DFT results

At the PBEsol level, Ti2VAu (space group Ama2) shows a volume of 15.2 Å³/atom.
At the rev-vdW-DF2 level, CN6O (space group Pnma) (at 3 gigapascals) shows a volume of 11.3 Å³/atom. As measured, CN6O (Pnma) at ambient pressure has a volume of 13.58 Å³/atom (150 K, diffraction).
According to r2SCAN, Pt3Ni7 (space group Amm2) has a volume of 12.1 Å³/atom.
At the r2SCAN+rVV10 level, Ba3SrPb2O6 (space group P-3m1) shows a volume of 20.2 Å³/atom.
According to PBEsol, Zn3PrBi2 (space group P-3m1) has a volume of 22.4 Å³/atom.
According to rev-vdW-DF2, Sc2H2FBr3 (space group P3m1) has a volume of 16.9 Å³/atom.
At the LDA level, CuPt-ordered In0.5Ga0.5Sb shows a volume of 30.8 Å³/atom.
According to LDA, ordered PtS1.5Te0.5 (space group P3m1) (remark: doubtful: it relaxed to a cell whose proportions differ from the given one's by over 8%) has a volume of 18.3 Å³/atom.